Volume: theory against experiment

### Rb2Mn(SO4)F3 (P21/c)
| source | value | notes |
|---|---|---|
| experiment | 16.07 Å³/atom | diffraction |
| r2SCAN+U | 16.32 Å³/atom | calculated |
| r2SCAN+U+rVV10 | 15.85 Å³/atom | calculated |

### DyTl (Pm-3m)
| source | value | notes |
|---|---|---|
| experiment | 26.22 Å³/atom | diffraction |
| PBEsol | 26.84 Å³/atom | calculated |
| PBE | 27.38 Å³/atom | calculated |
| r2SCAN | 26.72 Å³/atom | calculated |
| MACE-MPA-0 (machine-learned potential) | 27.59 Å³/atom | calculated |

### AgTaS3 (Cmcm)
| source | value | notes |
|---|---|---|
| experiment | 18.39 Å³/atom | diffraction |
| MACE-MPA-0 (machine-learned potential) | 18.89 Å³/atom | calculated |
| PBEsol | 17.9 Å³/atom | calculated |
| PET-OMAD-S (machine-learned potential) | 17.89 Å³/atom | calculated |
| r2SCAN | 18.63 Å³/atom | calculated |
| PBE | 18.89 Å³/atom | calculated |

### Rb2Zn5As4 (Cmcm)
| source | value | notes |
|---|---|---|
| experiment | 22.12 Å³/atom | 173 K, diffraction |
| r2SCANh | 22.02 Å³/atom | calculated |
| r2SCAN | 22.09 Å³/atom | calculated |
| r2SCAN+rVV10 | 21.69 Å³/atom | calculated |